{"formula": "HfSiC₂", "sg": "R3m, No. 160", "xc": "SCAN+rVV10", "volume [Å³ per atom]": 12.9}
{"formula": "CaSnS₂", "sg": "P4/mmm, No. 123", "xc": "hybrid DFT (HSE06)", "volume [Å³ per atom]": 23.9}
{"formula": "hcp lutetium", "case": "+1% biaxial strain in the (11-20) plane", "xc": "DFT (r2SCAN)", "volume [Å³ per atom]": 29.4, "measured": "unstrained Lu (P63/mmc): volume = 29.69 Å³/atom (diffraction)"}
{"formula": "LiCu₂Rh₃S₆", "sg": "R-3, No. 148", "xc": "DFT (PBEsol)", "volume [Å³ per atom]": 14.7}
{"formula": "WRh₂Cu", "sg": "I4/mmm, No. 139", "xc": "hybrid DFT (HSE06)", "volume [Å³ per atom]": 13.5}
{"formula": "Si₅C₃", "sg": "I-42m, No. 121", "xc": "DFT (PBEsol)", "volume [Å³ per atom]": 12.4}
{"formula": "Sn₂PbSi₅", "sg": "Cm, No. 8", "xc": "MACE-MPA-0 (machine-learned potential)", "volume [Å³ per atom]": 26.0}
{"formula": "Sc₄HfTiIr₆", "sg": "C2/m, No. 12", "xc": "HSEsol", "volume [Å³ per atom]": 16.0}
{"formula": "Mg₄CuAl", "sg": "I422, No. 97", "xc": "DFT-LDA", "volume [Å³ per atom]": 18.6}
{"formula": "TiCuAu", "sg": "I4mm, No. 107", "xc": "DFT (PBEsol)", "volume [Å³ per atom]": 14.7}
{"formula": "La3AlS6", "sg": "P3m1", "xc": "PET-OMAD-S+D3(BJ) (machine-learned potential)", "volume [Å³ per atom]": 22.7}
{"formula": "YInO3", "sg": "Pnma", "case": "at 1.5 GPa", "xc": "DFT (r2SCAN)", "volume [Å³ per atom]": 12.8, "measured": "YInO3 (P63cm) at ambient pressure: volume = 13.86 Å³/atom (diffraction)"}
{"formula": "Ga₂Al₃P₄As", "sg": "Imm2, No. 44", "case": "+1.2% biaxial strain in the (010) plane", "xc": "DFT (PBEsol)", "volume [Å³ per atom]": 21.1}
{"formula": "TiSn₃O₈", "sg": "Immm, No. 71", "xc": "hybrid DFT (HSE06)", "volume [Å³ per atom]": 11.6}
{"formula": "RuPt₅", "sg": "Cmmm, No. 65", "xc": "r2SCAN+rVV10", "volume [Å³ per atom]": 14.8}
{"formula": "NiCuTe", "sg": "F-43m, No. 216", "case": "-2% biaxial strain in the (001) plane", "xc": "PET-OMat-S (machine-learned potential)", "volume [Å³ per atom]": 16.8}
{"formula": "half-Heusler titanium cobalt antimonide", "case": "+1.5% biaxial strain in the (001) plane", "xc": "PET-MAD-S 1.6 (machine-learned potential)", "volume [Å³ per atom]": 17.0}
{"formula": "PbF2", "sg": "P42/mnm", "xc": "PET-OMAD-S (machine-learned potential)", "volume [Å³ per atom]": 20.4, "measured": "PbF2 (Fm-3m): volume = 17.38 Å³/atom (diffraction)"}
{"formula": "Al₂In₂N₂PAs", "sg": "Pmm2, No. 25", "case": "+1% biaxial strain in the (100) plane", "xc": "MACE-MPA-0 (machine-learned potential)", "remark": "doubtful: it relaxed to a cell whose proportions differ from the given one's by over 8%", "volume [Å³ per atom]": 17.7}
{"formula": "Li3VO4", "sg": "P-43m", "xc": "DFT (PBEsol)", "volume [Å³ per atom]": 10.5, "measured": "Li3VO4 (Pmn21): volume = 10.65 Å³/atom (diffraction)"}
{"formula": "Al2SeS", "sg": "P2/m", "xc": "DFT (PBEsol)", "volume [Å³ per atom]": 24.5}
{"formula": "YCu₂Al₃", "sg": "P6/mmm, No. 191", "xc": "DFT-LDA", "volume [Å³ per atom]": 15.8}
{"formula": "CsRbNa2S2", "sg": "P4mm", "xc": "r2SCAN+D4", "volume [Å³ per atom]": 28.9}
{"formula": "KTaAs₂", "sg": "I-42d, No. 122", "xc": "WC", "volume [Å³ per atom]": 33.1}